DFT results

With GFN1-xTB (tight binding), we obtain for GaB3N3P in Pmm2 a V/N of 12.0 Å³/atom.

With LAK, we obtain for MnRuAs in P6̄2m, No. 189 ((0001) plane strained biaxially by -1.5%) a V/N of 15.1 Å³/atom. As measured, unstrained MnRuAs (P-62m) has a volume of 14.76 Å³/atom (diffraction).

With PBEsol+D3, we obtain for NaLiSO in P3m1, No. 156 (under 20 GPa pressure) a V/N of 11.7 Å³/atom.

With PET-MAD-S 1.6 (machine-learned potential), we obtain for HfZr2Nb2N5 in Cm (-1.5% uniaxial strain along [010]) a V/N of 11.5 Å³/atom.